PBEsol predicts that PtRu3 (space group Pm-3m) has a ΔE_f of 0.1 eV per atom.
r2SCAN gives Al4AsSe3 (space group I4/mmm) (keeping the Al4AsS3 lattice) an average distance from each atom to its closest neighbor of 2.558 Å and an avg. NN distance at the Se site (6 neighbors) of 2.595 Å.
LDA predicts that CuLaSi (space group P63/mmc) has a density of states within about 0.2 eV of the Fermi energy of 0.574 states/eV per atom.
rev-vdW-DF2 gives rhombohedral boron nitride an average volume per atom of 9 Å^3/atom. Measurements on BN (F-43m) find a volume of 5.91 Å³/atom (diffraction).